DFT results

CsCl-type CsAu [Pm-3m] / PET-OMAD-S (machine-learned potential) / atomic volume 36.0 A^3/atom [measured: volume = 38.60 Å³/atom (293 K, diffraction)]
YSc₄N₅ [I4/m] / PBEsol / atomic volume 11.8 A^3/atom